Re2YSiB (Cmcm) / r²SCAN+rVV10 / theoretical band gap Eg: 0.00 eV
lead hafnate (Pnma) / DFT-PBEsol / theoretical band gap Eg: 2.62 eV [expt.: PbHfO3 (perovskite, Pbam): band gap = 3.4 eV (optical measurement)]
ordered Ge0.5Si0.5O2 (001) surface (P-421m), 11.2 Å thick layer / revPBE / theoretical band gap Eg: 0.90 eV
ordered Ge0.25Si0.75 (C2/m) / DFT-HSE06 / theoretical band gap Eg: 1.10 eV
In2Al2AsP2Sb (Pm) / PBEsol+D3(BJ) / theoretical band gap Eg: 0.50 eV
Sr2MgWO6 (I4/m), (100) surface, 5.5 Å film / DFT-PBEsol / theoretical band gap Eg: 2.79 eV [expt.: bulk Sr2MgWO6 (I4/m): optical gap = 3.6 eV (onset of absorption, approximate)]
vanadium dioxide (001) surface (Pnma), 4.2 Å thick layer / DFT-PBEsol / theoretical band gap Eg: 0.00 eV [expt.: bulk VO2 (P21/c): band gap = 0.6 eV (298 K)]
ordered HgS0.5Se0.5 (11-20) surface (P3m1), 8.5 Å thick layer / PW91 / theoretical band gap Eg: 0.98 eV
PbSnGe2 (11-20) surface (R3m), 8.9 Å thick layer / DFT-PBE / theoretical band gap Eg: 0.00 eV
ordered MgSn0.5Si0.5N2 (100) surface (I-4), 11.8 Å thick layer / PBE+D3 / theoretical band gap Eg: 0.20 eV
ZnAsS (010) surface (Pnma), 5.5 Å thick layer / DFT (LDA) / theoretical band gap Eg: 0.00 eV
strontium hydride (111) surface (Fm-3m), 10.2 Å thick layer / DFT (LDA) / theoretical band gap Eg: 1.30 eV